PBE+D3(BJ) run on MoSTe (space group #164), +1.6% biaxial strain in the (0001) plane finished: mean atomic volume = 21.1 Å³ per atom
MEAM (force field) run on bcc V, at 6 GPa finished: mean atomic volume = 13.4 Å³ per atom [expt.: V (Im-3m) at ambient pressure: volume 13.78 Å³/atom (diffraction)]
PBE run on rock-salt ScN (space group #225) finished: mean atomic volume = 11.5 Å³ per atom [expt.: volume 11.46 Å³/atom (diffraction)]
PBE run on Nb6FeCo6Zn16 (space group #225) finished: mean atomic volume = 14.2 Å³ per atom
PET-OMAD-S (machine-learned potential) run on InPS4 (space group #82), +1.5% uniaxial strain along [001] finished: mean atomic volume = 24.0 Å³ per atom [expt.: unstrained InPS4 (I-4): volume 23.87 Å³/atom (diffraction)]
PBE run on PbSnTe2 (space group #166) finished: mean atomic volume = 33.9 Å³ per atom
PBEsol run on ScInGaN3 (space group Cm) finished: mean atomic volume = 13.6 Å³ per atom
SevenNet-l3i5 (machine-learned potential) run on face-centered cubic Au finished: mean atomic volume = 18.1 Å³ per atom [expt.: volume 16.88 Å³/atom (293 K, diffraction)]
PBEsol run on Ca5Bi3 (space group P63/mcm) finished: mean atomic volume = 31.5 Å³ per atom
PET-MAD-S 1.6 (machine-learned potential) run on Na2TiCl6 (space group #225) finished: mean atomic volume = 24.5 Å³ per atom
GFN1-xTB (tight binding) run on CSi6 (space group #160) finished: mean atomic volume = 18.7 Å³ per atom
PET-OMat-S (machine-learned potential) run on ordered Sn0.5Ge0.5 (space group #186), +0.8% uniaxial strain along [11-20] finished: mean atomic volume = 30.2 Å³ per atom
PBE+D3(BJ) run on Janus SnSSe (space group #156), +1.6% biaxial strain in the (0001) plane finished: mean atomic volume = 24.4 Å³ per atom
PBEsol run on ordered Mg0.75Zn0.25Se (space group #221) finished: mean atomic volume = 20.0 Å³ per atom
PET-OMAD-S (machine-learned potential) run on HfSiC2 (space group P3m1) finished: mean atomic volume = 13.0 Å³ per atom
rev-vdW-DF2 run on h-BN, +3% uniaxial strain along [1-100] finished: mean atomic volume = 9.2 Å³ per atom [expt.: unstrained BN (P63/mmc): volume 9.04 Å³/atom (diffraction)]
PET-MAD-S 1.6 (machine-learned potential) run on ordered Sn0.5Ge0.25Si0.25O2 (space group #10), +0.75% biaxial strain in the (001) plane finished: mean atomic volume = 10.3 Å³ per atom
LDA run on Ge2CO2 (space group #119), -1% biaxial strain in the (001) plane finished: mean atomic volume = 11.3 Å³ per atom
LDA run on ScZrRu3Ni3 (space group #115), at 2.5 GPa finished: mean atomic volume = 13.2 Å³ per atom
PBEsol run on ordered Nb0.5Ta0.5VSi2 (space group #25) finished: mean atomic volume = 14.3 Å³ per atom
r2SCAN run on Zn5SSe2Te2 (space group Imm2), -1.6% uniaxial strain along [100] finished: mean atomic volume = 24.1 Å³ per atom
PET-MAD-S 1.6 (machine-learned potential) run on ordered Sn0.5Si0.5C (space group #115), -0.8% uniaxial strain along [100] finished: mean atomic volume = 12.9 Å³ per atom
PBEsol run on MgAl2 (space group #227) finished: mean atomic volume = 18.5 Å³ per atom
PBE+D3(BJ) run on MgSn3O4 (space group #8), -1.2% uniaxial strain along [001] finished: mean atomic volume = 15.8 Å³ per atom
LDA run on ordered Ge0.625Si0.375 (space group #156) finished: mean atomic volume = 20.9 Å³ per atom
SevenNet-l3i5 (machine-learned potential) run on RbKNb2O6 (space group P4/mmm) finished: mean atomic volume = 13.6 Å³ per atom
PET-OMAD-S (machine-learned potential) run on Hf5C3Si2 (space group #12), at 3 GPa finished: mean atomic volume = 14.4 Å³ per atom
Stillinger-Weber (force field) run on Cd3SeTe2 (space group #156) finished: mean atomic volume = 31.8 Å³ per atom
PBEsol run on Zn5STe4 (space group R3m) finished: mean atomic volume = 26.2 Å³ per atom
PET-OMat-S (machine-learned potential) run on hexagonal Ti3Sn finished: mean atomic volume = 18.0 Å³ per atom
MACE-MPA-0 (machine-learned potential) run on NbTi3C4 (space group R-3m) finished: mean atomic volume = 10.5 Å³ per atom
PBE+D3(BJ) run on ordered W0.5Mo0.5SSe (space group #156), +2% biaxial strain in the (0001) plane finished: mean atomic volume = 19.2 Å³ per atom